Volume: theory against experiment

V2GaSn2 (Cmce): experiment: 17.69 Å³/atom (diffraction) | calculated: DFT-r2SCAN 17.83 Å³/atom; DFT-PBE 17.93 Å³/atom
YbMo6S8 (R-3): experiment: 18.36 Å³/atom (diffraction) | calculated: DFT-r2SCAN 18.35 Å³/atom
C4H10Cl2FeN2 (C2/c): experiment: 10.31 Å³/atom (173 K, diffraction) | calculated: r2SCAN+rVV10 10.02 Å³/atom
NaV2O4 (C2/c): experiment: 11.58 Å³/atom (293 K, diffraction) | calculated: PBE0 11.8 Å³/atom; DFT-r2SCAN 11.68 Å³/atom; RPBE 12.43 Å³/atom; DFT-PBE 11.85 Å³/atom; DFT-HSE06 11.8 Å³/atom
USbTe (P4/nmm): experiment: 28.15 Å³/atom (diffraction) | calculated: DFT-r2SCAN 29.37 Å³/atom; DFT-PBE 28.42 Å³/atom; DFT-HSE06 29.2 Å³/atom; DFT-PBEsol 26.53 Å³/atom; DFT (LDA) 25.86 Å³/atom
C7H5CuN5O3 (P-1): experiment: 11.12 Å³/atom (293 K, diffraction) | calculated: r2SCAN+rVV10 10.33 Å³/atom
BaZnO2 (P3221): experiment: 17.00 Å³/atom (diffraction); 16.84 Å³/atom (diffraction) | calculated: r2SCAN+rVV10 16.58 Å³/atom; DFT-HSE06 16.82 Å³/atom
triclinic Ag2Mo2O7: experiment: 13.37 Å³/atom (diffraction); 13.36 Å³/atom (diffraction) | calculated: DFT-PBEsol 13.38 Å³/atom; SevenNet-0 (machine-learned potential) 14.77 Å³/atom; DFT (LDA) 12.3 Å³/atom; DFT-r2SCAN 13.51 Å³/atom; DFT-HSE06 14.3 Å³/atom